ordered Mg0.4Zn0.6O (#160), (10-10) plane strained biaxially by -2% by rigid-ion Morse (force field) => volume 11.6 Å³/atom
CoTi3O7 (R-3) by PBE+U => volume 11.9 Å³/atom
Co2F8Y (#121) by PBE+U => volume 12.2 Å³/atom
ordered WSe1.75S0.25 (#8), (001) plane strained biaxially by -3% by PBE+D3(BJ) => volume 18.6 Å³/atom
SbNbO4 (Cmmm), at 4 GPa by GGA-PBE => volume 13.6 Å³/atom [experiment: SbNbO4 (Pna21) at ambient pressure: volume 13.47 Å³/atom (diffraction)]
ordered Sc0.25Ga0.5Al0.25N (#6) by PET-OMAD-S (machine-learned potential) => volume 11.8 Å³/atom
FeRuTe4 (#10), +1% [010] uniaxial strain by GGA-PBEsol => volume 21.6 Å³/atom
NbPI (P-6m2), at 0.5 GPa by DFT-LDA => volume 23.2 Å³/atom
Hf3O8Si (#71), (100) plane strained biaxially by -1.5% by GGA-PBEsol => volume 10.9 Å³/atom
AgN4Sc2Ti (#187) by GGA-PBE => volume 13.2 Å³/atom
Bi2GeSe2Te2 (#119) by r2SCAN meta-GGA => volume 31.2 Å³/atom
Ge2SbScSe5 (#156) by rVV10 => volume 25.2 Å³/atom
2H-carborundum (#186) by GGA-PBE => volume 10.5 Å³/atom [experiment: volume 10.34 Å³/atom (diffraction)]
Mo3Se8Ta (#44), (010) plane strained biaxially by -0.5% by PBE+D3(BJ) => volume 19.9 Å³/atom
orthorhombic MgGeN2 (Pna21), -0.75% uniaxial strain along [001] by GGA-PBEsol => volume 11.7 Å³/atom
AgCu2Sb (#156), +0.75% [11-20] uniaxial strain by MACE-MPA-0 (machine-learned potential) => volume 17.8 Å³/atom
cubic barium difluoride by MACE-MPA-0 (machine-learned potential) => volume 20.9 Å³/atom [experiment: volume 19.86 Å³/atom (diffraction)]
Li2O6SnW (#83), under 10 GPa by GGA-PBEsol => volume 10.6 Å³/atom
ordered AlP0.5Sb0.5 (#160) by PET-OMAD-S (machine-learned potential) => volume 24.5 Å³/atom
ordered PdGe0.5Si0.5 (#4), (001) plane strained biaxially by -1.6% by GGA-PBEsol => volume 14.9 Å³/atom
YScIn4N6 (Cm) by r2SCAN meta-GGA => volume 15.8 Å³/atom
BaPtSn (P-6m2) by TPSS => volume 29.6 Å³/atom
copper monoiodide (#160) by GFN1-xTB (tight binding) => volume 29.7 Å³/atom [experiment: CuI (F-43m): volume 29.08 Å³/atom (diffraction)]
ordered WS0.5Se1.5 (#156) by PET-OMAD-S+D3(BJ) (machine-learned potential) => volume 18.2 Å³/atom